First-principles data

SnGa6Pd8Ge [R3, #146], -0.5% biaxial strain in the (0001) plane by DFT (r2SCAN) → V/N 15.3 Å³ per atom
Ag5LaSe4 [C2/m, #12] by DFT (r2SCAN) → V/N 24.6 Å³ per atom
WMg6 [Fm-3m] by hybrid DFT (HSE06) → V/N 21.7 Å³ per atom
C20H13Br2P [P-1] by PET-OMat-S+D3(BJ) (machine-learned potential) → V/N 11.5 Å³ per atom [expt.: volume 11.92 Å³/atom (170 K, diffraction)]